First-principles data

Formula	Symmetry	Case	Functional	Result	experimental value
alpha-nitrogen (N)	-	at 8 GPa	DD-PBE0	calculated band-gap energy 11.74 eV	N2 (Pa-3): optical gap = 8.5 eV (film, 6 K, VUV absorption)
C6H10Cl4N4Sn	P-1	at 1.5 GPa	HSE06+D3	volume per atom 12.5 A^3/atom	-